| Compound | Symmetry | Functional | Mean atomic volume [Å³/atom] | measured |
|---|---|---|---|---|
| LaZnInGa2 | #44 | PET-OMAD-S (machine-learned potential) | 20.8 | - |
| Cd2Si2PSb2As | #5 | DFT-HSE06 | 26.2 | - |
| Rb4Li2BiSb | #38 | HSEsol | 39.1 | - |
| cubic TiS2 | - | DFT (LDA) | 17.9 | TiS2 (C2/m): volume = 39.12 Å³/atom (diffraction) |